First-principles data

RhPt2Sn (P4/mmm, No. 123), +2.4% [110] uniaxial strain / rev-vdW-DF2 / average DOS within approximately ±0.2 eV of the Fermi level 0.630 states/eV per atom / average v_F 2.890 10⁵ m/s
Ti2SiC (P4/mmm, No. 123), -1% [100] uniaxial strain / SevenNet-l3i5 (machine-learned potential) / E(ε) − E(0) 0.557 meV per atom / uniaxial stress (+ tensile, − compressive) -1.310 GPa
Nb2Mo3 (C2/m, No. 12) / PET-OMat-S (machine-learned potential) / polycrystalline shear modulus in the Voigt-Reuss-Hill approximation 72.29 GPa / E_Hill 195.5 GPa / Hill-averaged Poisson ratio 0.352 / longitudinal sound velocity v_l (polycrystalline) 5.794 km s⁻¹ / transverse elastic wave velocity in the polycrystal 2.769 km s⁻¹ / Debye temperature from elastic wave velocities 362.8 K; vs measured: Nb0.4Mo0.6 (alloy, bcc, Im-3m): Debye temperature = 429 K (calorimetric)
Cr3Si-type Ti3Pt, at 1.5 GPa / DFT-HSE06 / average DOS within approximately ±0.2 eV of the Fermi level 0.883 states/eV per atom
SnO2 (tin dioxide) (Pbca, No. 61) / DFT-HSE06 / theoretical E_gap 2.58 eV; vs measured: SnO2 (rutile, P42/mnm): band gap = 3.8 eV (powder, UV-vis-NIR diffuse reflectance)
TcPd2PtO6 (Cmmm, No. 65) / PET-OMat-S (machine-learned potential) / polycrystalline shear modulus in the Voigt-Reuss-Hill approximation 31.08 GPa / E_Hill 88.60 GPa / Hill-averaged Poisson ratio 0.425 / longitudinal sound velocity v_l (polycrystalline) 5.245 km s⁻¹ / transverse elastic wave velocity in the polycrystal 1.892 km s⁻¹ / Debye temperature from elastic wave velocities 283.4 K
Pb3SnO6 (R-3, No. 148) / DFT-PBEsol / Debye temperature from elastic wave velocities 311.9 K
AlGa4As5 (R3m) / vdW-DF-cx (remark: doubtful: it includes the strain energy of another functional's geometry) / ΔE_f -0.33 eV atom⁻¹
Sr2Au3Ge (R-3m, No. 166), (0001)-plane biaxial strain: +1.5% / DFT-r2SCAN / average DOS within approximately ±0.2 eV of the Fermi level 0.381 states/eV per atom / average in-plane stress (tensile positive) 1.663 GPa
Sn3MgO4 (Amm2, No. 38), [010]–[100] shear strain: +4.5% / DFT (LDA) / E(ε) − E(0) 9.200 meV per atom / stress in shear 3.878 GPa
Ge5SiN8 (F-43m, No. 216), (111)-plane biaxial strain: +0.75% / rSCAN / theoretical E_gap 2.40 eV
Cd5ZnSeS3Te2 (Cm), -1% biaxial strain in the (010) plane / Stillinger-Weber (force field) / wavenumber of the lowest-lying optical phonon at the Brillouin zone centre (negative if imaginary) 69.01 cm^-1